Sr₃Zr₂O₇ (I4/mmm, tetragonal) by HSE → theoretical bandgap 4.75 eV
dichromium tritelluride (R3̄, rhombohedral) by r2SCAN+rVV10 → average volume per atom 25.1 Å3/atom; vs experiment: Cr2Te3 (P-31c): volume 24.27 Å³/atom (diffraction)
PdPt₁₅Zn₄ (P4/mmm, tetragonal) by r²SCAN → plasma energy 4.89 eV, rms electron group velocity at EF 4.04 ×10⁵ m/s, ρ0λ product 9.34 ×10⁻¹⁶ Ω m², ωp,min 4.38 eV, Drude plasma energy (maximum over directions) 5.12 eV, resistivity–mean free path product along the best axis 8.43 ×10⁻¹⁶ Ω m²
FeRhAl2 (P4/mmm) by r²SCAN → real part ε1 of the complex permittivity for 633 nm light -2.5, imaginary part of the relative permittivity at 633 nm 17
Tl₂(C₂H₂O₄)(C₂O₄) (P2₁/c, monoclinic) by HSE → theoretical smallest direct gap 4.30 eV, bandgap calculated with spin–orbit coupling (SOC) 4.08 eV, theoretical smallest direct gap including spin–orbit coupling (SOC) 4.28 eV
Fe8RhS8 (Fmmm) by r²SCAN → nearest-neighbour Fe–S distance 2.27 Å, nearest-neighbour Rh–S distance 2.42 Å
rhombohedral sodium azide by r²SCAN (remark: elastically unstable) → mass density 1.88 g/cm^3; vs experiment: density 1.846 g/cm³ (hexagonal, 293 K)
KTlHgSnTe₄ (I222, orthorhombic) by HSE → theoretical smallest direct gap 1.45 eV, bandgap calculated with spin–orbit coupling (SOC) 1.11 eV, theoretical smallest direct gap including spin–orbit coupling (SOC) 1.19 eV
Gd2TeS2 (P-3m1) by r2SCAN+rVV10 → ΔE_hull 2 meV per atom, cohesive energy (E_coh) 5.59 eV/atom, mass density 6.25 g/cm^3, formation energy per atom including spin-orbit coupling -2.138 eV/atom
AgPdO₂ (P2/m, monoclinic) by r²SCAN → bulk modulus B0 135 GPa
Li2RhCl6 (P21/c) by r²SCAN → electron effective mass along b 13 m_0, electron eff. mass (24° off the (100) normal) 18 m_0
ZnTiSn(PO₄)₃ (R3c, rhombohedral) by r2SCAN+U → electron occupation of the 5p subshell per tin atom 0.9, occupied Sn 5p band centre relative to the VBM -8.50 eV, electron occupation of the 3p subshell per phosphorus atom 1.0, occupied P 3p band centre relative to the VBM -7.80 eV, electron occupation of the 2p subshell per oxygen atom 5.0, occupied O 2p band centre relative to the VBM -5.53 eV